Ti3GeO8 (space group #21) by PBEsol => volume 11.2 Å³ per atom
CsLiCu2Br4 (space group #23) by r2SCAN => volume 32.3 Å³ per atom
HgHfCl6 (space group #148), under uniaxial strain of +3% in the [0001] direction by r2SCAN => volume 25.9 Å³ per atom
BeCd3O4 (space group #121) by MS-PBEl => volume 13.6 Å³ per atom
Ti2GeO (space group #160) by N12 => volume 12.4 Å³ per atom
ordered Mg2Ge0.5Sn0.5 (space group #166) by PET-OMAD-S (machine-learned potential) => volume 23.4 Å³ per atom
MgSn2HgS4 (space group #10) by PBEsol => volume 21.4 Å³ per atom
cubic perovskite SrGeO3, at p = 10 GPa by rSCAN => volume 10.5 Å³ per atom [experiment: SrGeO3 (C2/c) at ambient pressure: volume = 15.91 Å³/atom (293 K, diffraction)]
Mo2IrRh (space group #123), +0.8% (001) biaxial strain by r²SCAN-L => volume 15.0 Å³ per atom
HfNiCuIn (space group #216) by PET-OMat-S (machine-learned potential) => volume 15.8 Å³ per atom
MgScCu4 (space group #216), under uniaxial strain of -2% in the [111] direction by LDA => volume 13.6 Å³ per atom
SnSi4Ge2C (space group #6), +1% (001) biaxial strain by PET-OMAD-S (machine-learned potential) => volume 19.5 Å³ per atom